Computed values

With AM05, we obtain for substitutional Ca on the Sc site (site 2 of 2) in ordered Sc<sub>0.5</sub>In<sub>0.5</sub>N (P3m1) (on 1 of 8 sublattice sites) (remark: doubtful: the moment doesn't fit the electron count, so bands are partly filled on this k-mesh) a net magnetic moment of the simulation cell (spin only) of 0.871 μ_B and a largest local spin magnetic moment μ<sub>spin</sub> of 0.134 μ_B.

Calculations on a (110) slab of V<sub>2</sub>Sn (I4/mmm) (11.4 Å slab) with DFT-r2SCAN yield a mean nearest-neighbour distance of 2.533 Å, a slab thickness d between the centres of the outermost atoms of 9.969 Å and a shortest interatomic distance of 2.372 Å.

Calculations on a (11-20) slab of MgTlO<sub>6</sub>I (P312) (5.2 Å slab) with DFT-r2SCAN yield an ionization potential (IP) of 7.62 eV.

Calculations on Au<sub>4</sub>CuGa (Cmmm) with DFT-r2SCAN yield a mean atomic volume of 16.1 Å³ per atom.

Calculations on Ru4Rh3Ni (P-6m2) with MACE-MPA-0 (machine-learned potential) yield a ΔE<sub>f</sub> of 0.02 eV atom⁻¹.

Calculations on a (10-10) slab of Sc<sub>3</sub>Pd<sub>2</sub>Ni (P-3m1) (3.9 Å slab) with r²SCAN+rVV10 yield an electronic DOS in a window of about ±0.2 eV centered on the Fermi energy of 0.672 states/eV per atom.

Calculations on a (110) slab of ZrNbMn<sub>2</sub> (P4/mmm) (6.5 Å slab) with DFT (LDA) yield a work function φ of 3.98 eV.

With DFT-HSE06, we obtain for substitutional W on the Mo site (8-fold site) in a sheet of MoSTe (on 1 of 12 sublattice sites) (remark: doubtful: it includes the strain energy of another functional's geometry) an energy of substitution of 0.46 eV.

Calculations on a (110) slab of Ca<sub>4</sub>ZnAl (P4/mmm) (7.8 Å slab) with DFT-r2SCAN yield a theoretical E<sub>g</sub> of 0.00 eV.

With DFT-r2SCAN, we obtain for the (110) surface of CdSnSb2 (I-42d) (13.8 Å film) a specific surface energy of 0.46 J/m2.

With DFT-PBEsol, we obtain for a (11-20) slab of Hg<sub>2</sub>ZnSe<sub>3</sub> (P3m1) (10.5 Å slab) a specific surface energy of 0.22 J/m2.

Calculations on a neutral O vacancy defect (4-fold site) in BaZnS<sub>2</sub>O<sub>8</sub> (P-3) (36-atom cell, chemical potentials of the pure elements) with vdW-DF-C09 yield a defect formation enthalpy ΔH<sub>f</sub> of 3.07 eV.

Calculations on substitutional Ti on the P site in Cu<sub>3</sub>PSe<sub>4</sub> (Pmn2<sub>1</sub>) (on 1 of 4 sublattice sites) with BEEF-vdW yield a theoretical width of the largest electronic gap close to E<sub>F</sub> of 0.321 eV and a theoretical electronic gap between occupied and empty levels of 0.000 eV. When undoped Cu3PSe4 (Pmn21) is measured, the band gap is 1.35 eV (optical band gap).

With DFT-PBEsol, we obtain for a (010) slab of HfSnO<sub>4</sub> (P2/c) (11.5 Å slab) a CBM depth below vacuum of 4.48 eV.

With DFT-PBEsol, we obtain for Cu<sub>2</sub>SiS<sub>3</sub> (Fdd2) a ΔE<sub>f</sub> of -0.50 eV atom⁻¹.

Calculations on the (100) surface of ZrAl2Si (I4/mmm) (7.7 Å film) with DFT-r2SCAN yield a specific surface energy of 1.69 J/m2.

With DFT-r2SCAN, we obtain for substitutional Sn on the Al site (site 1 of 3) in Co<sub>4</sub>CuAl<sub>5</sub> (P4/mmm) (4% Sn substitution) an electronic DOS in a window of about ±0.4 eV centered on the Fermi energy of 0.442 states/eV per atom.

Calculations on the (11-20) surface of BaMg2Au (R3m) (9.6 Å film) with DFT-r2SCAN yield a mean nearest-neighbour distance of 2.884 Å, a slab thickness d between the centres of the outermost atoms of 7.769 Å and a shortest interatomic distance of 2.666 Å.

Calculations on Ni<sub>6</sub>CuIn<sub>5</sub> (P-6m2) with DFT-r2SCAN yield an electronic DOS in a window of about ±0.4 eV centered on the Fermi energy of 0.533 states/eV per atom.

Calculations on a (10-10) slab of BaLa<sub>3</sub> (R-3m) (10.8 Å slab) with DFT-HSE06 yield a theoretical E<sub>g</sub> of 0.00 eV.

With DFT-PBEsol, we obtain for substitutional Fe on the Sn site in IrSn (P-3m1) (on 1 of 18 sublattice sites) (remark: doubtful) a net magnetic moment of the simulation cell (spin only) of 4.053 μ_B.

With DFT (LDA), we obtain for Os2O2BrCl3 (C2) a mixing energy relative to OsOCl<sub>2</sub> and OsOBr<sub>2</sub> in the Immm structure of 4.280 meV per atom.

With r²SCAN+SOC, we obtain for a (110) slab of ordered Hf<sub>0.5</sub>Ti<sub>0.5</sub>Si<sub>2</sub> (Pmma) (7.6 Å slab) (remark: doubtful: it includes the strain energy of another functional's geometry) a specific surface energy of 1.68 J/m2.

Calculations on substitutional As on the Se site (site 1 of 2) in MgCd<sub>7</sub>Se<sub>3</sub>Te<sub>5</sub> (Cm) (on 1 of 6 sublattice sites) with DFT-HSE06 yield an energy of substitution of 2.36 eV.